Computed values

formula & space group & system & theory & remark & result & lab value \\
\hline
Pb3 Se2 Te2 Zn1 & R-3m, #166 & - & M06-SX & - & calculated lowest direct bandgap 0.980 eV & - \\
GeH3BCl5NSi & P21/m & at 2 GPa & HSE12 & - & calculated lowest direct bandgap 6.824 eV & - \\
delafossite CuGaO2 & - & sheared by +2.25% between the [1-100] and [0001] axes & DFT (PBEsol) & - & calculated lowest direct bandgap 1.649 eV & unstrained CuGaO2 (Pna21): band gap = 1.47 eV (powder, diffuse reflectance absorption edge) \\
Al1 Fe3 In1 Si3 & P-1, #2 & +2% equibiaxial strain in (001), other strain components zero & PBEsol0 & doubtful & calculated lowest direct bandgap 1.623 eV & - \\
C2H6Se6 & P21/c & -1.5% uniaxial strain along [010] & PBE0 & - & calculated lowest direct bandgap 2.082 eV & - \\
Sn2Pb2GeSTe4 & Imm2 & -0.5% biaxial strain in the (001) plane & HSE06@PBE & - & calculated lowest direct bandgap 0.939 eV & - \\
As2 La1 Li3 & P-3m1, #164 & - & HSE06 hybrid DFT & - & calculated lowest direct bandgap 1.362 eV; hole conductivity effective mass (directional harmonic mean) 0.383 m₀ & - \\
Hf1 O4 Sn1 & I-4m2, #119 & - & HSE06 hybrid DFT & - & calculated lowest direct bandgap 5.242 eV & - \\
scheelite-type YVO4 & - & - & HSE06 hybrid DFT & - & calculated lowest direct bandgap 4.489 eV & YVO4 (I41/amd): band gap = 3.5 eV \\
I4 K1 Tl3 & Cmmm, #65 & - & HSE06 hybrid DFT & - & calculated lowest direct bandgap 3.038 eV & - \\
Mo1 O6 W1 & - & 2D sheet, in-plane εxx = εyy = +1% & r2SCAN meta-GGA & - & calculated lowest direct bandgap 2.764 eV & - \\
Bi1 Mg2 P2 Pb2 Sb1 Sr2 & Cm, #8 & - & DFT (PBEsol) & - & calculated lowest direct bandgap 0.457 eV & - \\
Bi2 Ga1 La1 O6 & R3, #146 & - & DFT (PBEsol) & - & calculated lowest direct bandgap 2.950 eV & - \\
Ag1 B1 Ge1 S4 & I-4, #82 & - & DFT (PBEsol) & - & calculated lowest direct bandgap 1.976 eV & - \\
Lu2 S7 Zr2 & Fd-3m, #227 & with the lattice vectors of La2Zr2S7 & DFT (PBEsol) & - & calculated lowest direct bandgap 0.493 eV & - \\
Ag1 Ba2 O4 Y1 & P4/mmm, #123 & P = 10 GPa & HSEsol & - & calculated lowest direct bandgap 2.913 eV & - \\
Mo3 Se12 W1 & Cm, #8 & - & LC-ωPBE & - & calculated lowest direct bandgap 5.030 eV; median optical transition energy 7.826 eV & - \\
C5 Fe1 O5 & C2/c, #15 & - & HSE06 hybrid DFT & - & calculated lowest direct bandgap 4.868 eV & - \\
Rb1 Se4 Tl1 Y2 & P-6m2, #187 & -1% equibiaxial strain in (11-20) & r2SCANh & - & calculated lowest direct bandgap 3.501 eV & - \\
Ge2 O6 Sr1 Zn1 & R-3, #148 & - & mBJ & - & calculated lowest direct bandgap 5.409 eV & - \\
C9H5N & P-1, #2 & -1.5% equibiaxial strain in (001) & rVV10 & - & calculated lowest direct bandgap 2.824 eV & - \\
C14H12F4I2N2 & P21/c & - & DFT-LDA & - & calculated lowest direct bandgap 2.980 eV & - \\
O4 Si1 Ti1 & Cmmm, #65 & with the lattice vectors of GeSiO4 & GW (G0W0 from HSE06) & - & calculated lowest direct bandgap 3.426 eV & - \\
Cs2InBiBr6 & Fm-3m & -1% biaxial strain in the (001) plane & HSE06 hybrid DFT & - & calculated lowest direct bandgap 1.181 eV; hole conductivity effective mass (directional harmonic mean) 0.099 m₀; E_strain 0.999 meV/atom; average in-plane stress (tensile positive) -0.392 GPa & - \\
Lu2NbVO8 & C2 & - & CAM-B3LYP & - & calculated lowest direct bandgap 7.360 eV; median optical transition energy 12.53 eV & - \\
TlCu3Se2 & C2/m & +3% biaxial strain in the (001) plane & HSE06 hybrid DFT & - & calculated lowest direct bandgap 1.129 eV; E_strain 5.420 meV/atom; average in-plane stress (tensile positive) 1.402 GPa & - \\
C1 Se2 & Pa-3, #205 & - & r2SCAN+rVV10 & - & calculated lowest direct bandgap 2.700 eV & - \\
Hf2 S5 Se1 Ti1 & Cm, #8 & - & HSE06+D3 & - & calculated lowest direct bandgap 1.347 eV; hole conductivity effective mass (directional harmonic mean) 0.314 m₀ & - \\
tetragonal scheelite BiVO4 & I4_1/a, #88 & under uniaxial strain of -3% in the [001] direction, other dimensions fixed & HSE06 hybrid DFT & - & calculated lowest direct bandgap 3.363 eV; hole conductivity effective mass (directional harmonic mean) 1.022 m₀; E_strain 7.173 meV/atom; uniaxial stress (tension positive) -6.259 GPa & - \\
B1 Ga1 N2 & P-6m2, #187 & P = 3 GPa & HSE06+D3 & - & calculated lowest direct bandgap 3.005 eV & - \\
Ge1 Pb3 S2 Se2 & Cmmm, #65 & - & DFT (PBEsol) & doubtful: the gap is so narrow that the bands may be crossed or inverted & calculated lowest direct bandgap 0.085 eV & - \\
As2 S3 & P-1, #2 & - & r2SCAN+D3(BJ) & - & calculated lowest direct bandgap 2.313 eV & As2 S3 (phase not stated): smallest direct gap = 2.9 eV (single crystal, optical absorption and reflectivity) \\